Calculated properties

Crystal	Symmetry	Case	Theory	Result
Ta3W12MoN24	Cm	-	r²SCAN	bulk modulus B 276 GPa
NbCoSi (0 1 2) surface	Pnma	no spin	r²SCAN	E$_{vac}$ − E$_{F}$ 4.3 eV
LaNiGe	P4/nmm	-	r²SCAN	bulk modulus B 66 GPa
Mn$_{4}$Rh$_{6}$O$_{19}$ (0 1 0) surface	P$\bar{1}$	-	r²SCAN	surface energy σ 1.6 J m-2
LiCaLaTeO$_{6}$	Pc	-	a hybrid's calculation of manganese's light (HSE06 ΔSCF on r²SCAN+U's structure, scaled to measurement)	emission energy E$_{em}$ of Mn²⁺ 2.12 eV
Sm$_{3}$Sc$_{2}$Pt$_{3}$	P6$_{3}$/mcm	-	r²SCAN	formation energy per atom -1.1 eV/atom
Pb$_{15}$InTe$_{16}$	Im$\bar{3}$m	-	revTPSS	V/N 34 A^3/atom
tin tungstate (1 0 1) surface	Pnma	-	r²SCAN	surface energy σ 0.1 J m-2